PET-MAD-S 1.6 (machine-learned potential) run on chalcopyrite GaAgS₂ [I4̄2d, no. 122] finished: mean atomic volume = 22 Å³/atom [measured: volume = 21.15 Å³/atom (diffraction)]
DFT-PBEsol run on WRuCoAl9 [R3] finished: enthalpy of formation = -0.2 eV atom⁻¹